With r2SCAN+D3(BJ)-ATM, we obtain for neutral V_Ti (next to 3 Mo, 8 Nb and 3 Ti) in Mo2Nb5Ti5 [C2/m] (36-atom supercell, referenced to the pure elements) a defect formation energy of 2.42 eV.
Calculations on the (100) surface of SrSnS2 [Pmn21] (10.4 Å film) with HSE12 yield a theoretical smallest direct gap of 1.369 eV.
With DFT (r2SCAN), we obtain for Ta_Ti in ordered Zr0.5Ti0.5IrCoZn [P-4m2] (1 out of 4) a lattice parameter a of 4.263 Å, a unit-cell parameter c of 6.168 Å, a ⟨d_NN⟩ (dopant site, 8-fold coordination) of 2.596 Å and a volume change per atom of 0.730 %.
With hybrid DFT (HSE06), we obtain for neutral V_Ni (next to 10 Ni and 2 Ti) in Ni7Ti [Fm-3m] (titanium-rich, 32 atoms/cell) (remark: doubtful: it includes the strain energy of another functional's geometry) a defect formation energy of 1.02 eV.
With hybrid DFT (HSE06), we obtain for Cu substituting for Co in IrCoZn [I4mm] (1 in 9) (remark: doubtful: the cells may be in different spin or electronic states, so their differences needn't come from the stated change) a N(E) within ~0.4 eV of E_F of 0.350 states/eV per atom, a spin polarization near E_F of -33.20 %, a net μ_spin per cell of 22.63 μB and a maximum spin magnetic moment on a single atom of 2.123 μB.
With TM, we obtain for P_S in CSV2 [R-3m] (1 out of 7) a N(E) within ~0.4 eV of E_F of 0.655 states/eV per atom.
With r2SCAN-L, we obtain for Si substituting for O (5-fold site) in Cd2SnO4 [Pbam] (1 in 16) (remark: doubtful: the moment doesn't fit the electron count, so bands are partly filled on this k-mesh) a net μ_spin per cell of 1.5 μB and a maximum spin magnetic moment on a single atom of 0.291 μB.
With vdW-DF-cx, we obtain for C2SnTi6Tl [Fm-3m] a polycrystalline shear wave velocity of 3.342 km s⁻¹ and a Debye temperature from elastic constants of 449.3 K.
Calculations on As3Ir [Im-3] with DFT (r2SCAN) yield a lattice parameter a of 8.514 Å. In the lab, As3Ir (Im-3) shows a = 8.467 Å.
With MACE-MPA-0 (machine-learned potential), we obtain for the CoIr8 (100) surface [I4/mmm] (thickness t = 4.0 Å) a surface energy per unit area of 2.90 J/m².
With DFT (r2SCAN), we obtain for the β′-AgCd (110) surface (thickness t = 7.0 Å) (remark: doubtful: the cells may differ in a second way, such as a distortion that only some of them made, so their differences needn't come from the stated change) a workfunction of 4.33 eV.
With DFT (r2SCAN), we obtain for ordered Mg0.25Cd0.5Zn0.25Te [P-42m] a heat of formation of -0.68 eV/atom.